First-principles data

| formula | symmetry | case | functional | remark | highest-frequency Γ mode without LO–TO splitting [1/cm] | lab value |
|---|---|---|---|---|---|---|
| Sc2ZnAl | P4/mmm | +2% biaxial strain in the (110) plane | PET-OMAD-S (machine-learned potential) | without LO-TO splitting | 268 | - |
| tetragonal P1 Ru1 Sr1 | #129 | - | PBEsol | without LO-TO splitting | 370 | - |
| monoclinic As1 Br2 Sb1 Sn4 | #10 | - | PBEsol | without LO-TO splitting | 148 | - |
| tetragonal Cs1 K1 O4 Os1 | #82 | on the lattice of CsRbOsO4 | MACE-MPA-0 (machine-learned potential) | without LO-TO splitting | 858 | - |
| tetragonal Cu4 Mn1 Se4 | #121 | at 8 GPa | r²SCAN | without LO-TO splitting | 286 | - |
| beta-molybdenum disilicide | #180 | -1.2% biaxial strain in the (10-10) plane | PET-OMat-S+D3(BJ) (machine-learned potential) | without LO-TO splitting | 454 | unstrained MoSi2 (I4/mmm): highest zone-centre phonon 440 cm⁻¹ (Raman scattering) |
| GaNbO4 | C2/m | +1.5% biaxial strain in the (001) plane, other dimensions held | r²SCAN | without LO-TO splitting | 898 | - |
| MgGa2SnO6 | P-3m1 | - | r2SCAN+D3(BJ) | without LO-TO splitting | 829 | - |
| tetragonal Au2 Rh1 Ru1 | #119 | - | LDA | without LO-TO splitting | 212 | - |
| cubic In1 O1 Sr3 | #221 | - | LDA | without LO-TO splitting | 240 | - |
| monoclinic Al1 Ga1 Se2 | #8 | - | r2SCAN+D3(BJ) | without LO-TO splitting | 417 | - |
| orthorhombic Al1 As1 Ga3 Sb3 | #25 | -2.4% biaxial strain in the (100) plane | r²SCAN | without LO-TO splitting | 347 | - |